DFT results

Compound & Space group & Method & Result & experiment \\
\hline
tetragonal TiGeO$_{4}$ & I$\bar{4}$m2 & DFT-HSE06 & theoretical E$_{g}$^dir 4.30 eV & - \\
rhombohedral GdCuO$_{2}$ & R$\bar{3}$m & DFT-HSE06 & theoretical E$_{g}$^dir 4.01 eV; calculated density 6.52 g/cm^3; energy relative to competing phases -15 meV/atom & - \\
monoclinic TlTaO$_{4}$ & P2/c & DFT-HSE06 & theoretical E$_{g}$^dir 3.89 eV; bandgap calculated with spin–orbit coupling (SOC) 3.65 eV & - \\
BaThP2 & R-3m & DFT-HSE06 & theoretical E$_{g}$^dir 1.03 eV; bandgap calculated with spin–orbit coupling (SOC) 0.73 eV & - \\
hexagonal CsScSe$_{2}$ & P6$_{3}$/mmc & DFT-HSE06 & theoretical E$_{g}$^dir 3.03 eV; bandgap calculated with spin–orbit coupling (SOC) 2.13 eV; calculated density 4.78 g/cm^3; energy relative to competing phases -5 meV/atom & - \\
monoclinic TlNbO$_{4}$ & P2/c & DFT-HSE06 & theoretical E$_{g}$^dir 3.68 eV & - \\
monoclinic Ru$_{4}$SeS$_{7}$ & Pm & DFT-HSE06 & theoretical E$_{g}$^dir 2.18 eV; bandgap calculated with spin–orbit coupling (SOC) 1.59 eV & - \\
orthorhombic BaSrBiInSeS$_{4}$ & Cmc2$_{1}$ & DFT-HSE06 & theoretical E$_{g}$^dir 2.58 eV; bandgap calculated with spin–orbit coupling (SOC) 2.09 eV & - \\
CoScO3 & Pnma & DFT-HSE06 & theoretical E$_{g}$^dir 3.42 eV & - \\
tetragonal CuGaI$_{4}$ & I$\bar{4}$ & DFT-HSE06 & theoretical E$_{g}$^dir 3.03 eV; bandgap calculated with spin–orbit coupling (SOC) 2.72 eV & - \\
CsCdAl3Sn2Ge6Te4 & R-3m & DFT-HSE06 & theoretical E$_{g}$^dir 0.94 eV & - \\
tetragonal copper zinc silicon sulfide & I$\bar{4}$2m & DFT-HSE06 & theoretical E$_{g}$^dir 2.59 eV & Cu2ZnSiS4 (wurtz-stannite, Pmn21): smallest direct gap 3.32 eV (300 K) \\
monoclinic germanium dioxide & Cm & DFT-HSE06 & theoretical E$_{g}$^dir 3.08 eV & GeO2 (rutile, P42/mnm): band gap 4.68 eV \\
tetragonal GdSiPN$_{4}$ & I$\bar{4}$ & DFT-HSE06 & theoretical E$_{g}$^dir 5.02 eV & - \\
tetragonal RbBa$_{2}$VO$_{5}$ & I4/mcm & DFT-HSE06 & theoretical E$_{g}$^dir 2.97 eV & - \\
rhombohedral VWMnFe$_{3}$Al$_{2}$ & R3m & DFT-HSE06 & theoretical E$_{g}$^dir 1.00 eV; bandgap calculated with spin–orbit coupling (SOC) 0.69 eV & - \\
orthorhombic CsLiZn$_{2}$Al$_{2}$Te$_{6}$ & C222$_{1}$ & HSE06+D3 & theoretical E$_{g}$^dir 1.77 eV; bandgap calculated with spin–orbit coupling (SOC) 1.50 eV; calculated density 5.05 g/cm^3; energy relative to competing phases 47 meV/atom & - \\
CoCdS2 & Pna2_1, no. 33 & DFT-HSE06 & theoretical E$_{g}$^dir 3.24 eV; bandgap calculated with spin–orbit coupling (SOC) 3.04 eV & - \\
CsKZn2O3 & Cm & DFT-HSE06 & theoretical E$_{g}$^dir 3.14 eV; bandgap calculated with spin–orbit coupling (SOC) 3.14 eV; calculated density 4.82 g/cm^3; energy relative to competing phases 42 meV/atom & - \\
trigonal Bi$_{4}$In$_{2}$S$_{9}$ & P$\bar{3}$c1 & DFT-HSE06 & theoretical E$_{g}$^dir 1.26 eV; bandgap calculated with spin–orbit coupling (SOC) 0.86 eV & - \\
rhombohedral CuTaO$_{3}$ & R$\bar{3}$c & DFT-HSE06 & theoretical E$_{g}$^dir 2.25 eV; bandgap calculated with spin–orbit coupling (SOC) 2.16 eV; calculated density 8.79 g/cm^3; energy relative to competing phases 73 meV/atom & band gap 2.23 eV (powder, diffuse reflectance) \\
Cs2 F3 H3 Na1 Y1 & R3m & DFT-HSE06 & theoretical E$_{g}$^dir 5.26 eV; bandgap calculated with spin–orbit coupling (SOC) 5.23 eV & - \\
monoclinic CsGaTe$_{2}$ & C2/c & r2SCAN+rVV10 & theoretical E$_{g}$^dir 1.82 eV & - \\
CaIn2S4 & R-3m & HSE06+D3 & theoretical E$_{g}$^dir 1.65 eV; bandgap calculated with spin–orbit coupling (SOC) 1.61 eV; calculated density 3.82 g/cm^3; energy relative to competing phases 54 meV/atom & CaIn2S4 (Fd-3m): band gap 1.98 eV, optical gap 2.03 eV (powder, direct, hydrothermal microspheres, UV-Vis DRS Tauc plot); CaIn2S4 (spinel, Fd-3m): density 4.1 g/cm³ \\